pyrophyllite dehydroxylate (Al2Si4O11) (P-1): theory against experiment

### Volume
| source | value | notes |
|---|---|---|
| GGA-PBE | 14.42 Å³/atom | calculated |
| experiment | 13.02 Å³/atom | diffraction |
| experiment | 13.06 Å³/atom | diffraction |